- orthorhombic Mo1 Ta1 [Cmmm], +2.25% biaxial strain in the (100) plane, other dimensions held: DFT-r2SCAN electronic DOS in a window of about ±0.2 eV centered on the Fermi energy 0.762 states/eV per atom, mean carrier speed at the Fermi energy 6.240 10⁵ m/s
- M'-yttrium tantalate, -3.6% biaxial strain in the (001) plane: DFT-PBEsol unit cell dimension a 4.921 Å, unit cell dimension b 5.226 Å, c lattice constant 5.414 Å, calculated density 8.002 g/cm^3, average nearest-neighbor distance ⟨d_NN⟩ 1.956 Å, shortest Y–neighbor distance in the first coordination shell 2.248 Å; vs measured: YTaO4 (M' monoclinic, P2/c): a = 5.295, b = 5.46, c = 5.108 Å (300 K, P2/a setting, powder XRD, on the paper's own axes), density = 7.55 g/cm³ (lightly doped phosphor)
- rhombohedral Ag1 F4 Li3 [R-3m]: DFT-PBEsol unit cell dimension a 2.883 Å, c lattice constant 31.30 Å, calculated density 4.527 g/cm^3, average nearest-neighbor distance ⟨d_NN⟩ 2.064 Å
- tetragonal Al2 Ga1 N4 Sc1 [P4mm], -1% uniaxial strain along [100]: DFT-PBE (remark: doubtful) average high-frequency dielectric constant 8.971, static refractive index n(0) averaged over directions 2.995
- hexagonal Al1 B5 N6 [P-62m], +1.5% uniaxial strain along [1-100]: DFT-r2SCAN (remark: doubtful) m_e* 0.75 m0
- InGaAl2Sb4 [Pmm2]: DFT-r2SCAN calculated electronic band gap 0.78 eV
- rhombohedral Br1 Ga2 P1 [R3m]: DFT (LDA) m_e* 0.36 m0
- orthorhombic Ag5 Cu1 Sn2 [Pmm2]: SCAN electronic DOS in a window of about ±0.2 eV centered on the Fermi energy 0.251 states/eV per atom
- vanadium dioxide, nanosheet, on the lattice of NbO2: DFT (LDA) magnetic moment 0.00 Bohr magnetons per atom
- tetragonal B1 Pd5 [I4/mmm], -2.4% uniaxial strain along [110]: DFT-PBE unit cell dimension a 3.071 Å, c lattice constant 18.04 Å, calculated density 10.60 g/cm^3, average nearest-neighbor distance ⟨d_NN⟩ 2.260 Å, shortest B–neighbor distance in the first coordination shell 1.990 Å, longest B–X distance (X = first-shell neighbor) 2.195 Å
- hexagonal ordered Si0.5Ge0.5 [P6_3mc], started as P63mc: DFT-PBE Hill shear modulus 54.13 GPa, Young's modulus (Voigt–Reuss–Hill average) 130.9 GPa, elastic stiffness c11 155.1 GPa, elastic stiffness c12 42.39 GPa, elastic stiffness c13 25.37 GPa
- trigonal Al1 Ga2 In3 P6 [P31m], +1% biaxial strain in the (0001) plane: DFT-PBEsol lowest zone-centre optic mode frequency (negative when imaginary) 63.33 1/cm